DFT results

At the GGA-PBEsol level, a (110)-oriented surface of ZrTiSi$_{4}$ (F222, No. 22) (thickness t = 8.5 Å) shows a mean NN distance of 2.535 angstrom, a distance between the top and bottom atomic planes of the slab of 7.574 angstrom and a shortest nearest-neighbor distance of 2.452 angstrom.
According to PBE+D3(BJ), Te substituting for As (site 2 of 2) in In$_{6}$P$_{3}$As$_{2}$Sb (P3m1, No. 156) (1 out of 6) (remark: doubtful: it includes the strain energy of another functional's geometry) has a substitution energy of 0.3 eV.
According to GGA-PBEsol, a (110) film of ScAg (about 12 Å thick, with Cd for the outermost Sc) has an electronic density of states near the Fermi level (within about 0.2 eV) of 0.691 states/eV per atom.
According to GGA-PBEsol, the (100) surface of PbCdS2 (Pmn21) (3.9 Å film) has a surface energy of 0.3 J/m^2.
According to r²SCAN, Heusler TiCo$_{2}$Sn has an electronic density of states near the Fermi level (within about 0.2 eV) of 0.215 states/eV per atom, a Fermi velocity averaged over the Fermi surface of 4.436 10⁵ m/s, a spin polarization near the Fermi level of 99.40 % and a largest on-site spin moment of 1.208 μB. In experiments on it, the ordered moment is 1.03 μB (for Co, Moment per Co).
At the rev-vdW-DF2 level, a neutral missing Te atom (next to 3 Ga and 3 Ge) in Ge$_{2}$SbGaTe$_{5}$ (P3m1, No. 156) (36-atom cell, chemical potentials of the pure elements) shows an E$_{form}$ of 1.2 eV.
According to vdW-DF, a (001)-oriented surface of MoAlB MAB phase (thickness t = 6.2 Å) has a WF of 4.2 eV.
At the r²SCAN level, a (100)-oriented surface of Cd$_{2}$SeTe (P4/nmm, No. 129) (thickness t = 6.3 Å) shows a mean NN distance of 2.733 angstrom, a distance between the top and bottom atomic planes of the slab of 4.421 angstrom and a shortest nearest-neighbor distance of 2.606 angstrom.
According to r²SCAN+rVV10, a (001)-oriented surface of LuN (Fm$\bar{3}$m, No. 225) (thickness t = 11.9 Å) has an EA of 3.0 eV.
According to PBEsol+D3, luzonite-type InGa$_{3}$P$_{4}$ has a bulk elastic modulus of 84 GPa.
At the GGA-PBE level, Sb2SeTe2 (Cm) shows a calculated minimum direct band gap of 0.208 eV. When Sb2SeTe2 (alloy, R-3m) is measured, the band gap is 0.24 eV (300 K, infrared transmission).
According to LDA, a (010)-oriented surface of ZrP$_{2}$ (Pnma, No. 62) (thickness t = 3.5 Å) has a WF of 4.7 eV.
According to GGA-PBEsol, LiAuCuIn (F$\bar{4}$3m, No. 216) has a volume of 15 Å^3/atom.
According to mBJ, N substituting for O (site 3 of 3) in double perovskite Sr$_{2}$CaTeO$_{6}$ (dopant: N, 8.33%) has a total magnetization of the cell of 1 μB and a largest on-site spin moment of 0.588 μB.
According to GGA-PBEsol, a neutral missing Pd atom (11-fold site) in Pd$_{2}$As (P31m, No. 157) (27-atom host supercell) has an electronic density of states near the Fermi level (within about 0.4 eV) of 0.498 states/eV per atom.
According to GGA-PBE, Pb substituting for Ga (site 1 of 2) in Ga2AlAs3 (P3m1) (1 in 8) has a substitution energy of 1.6 eV.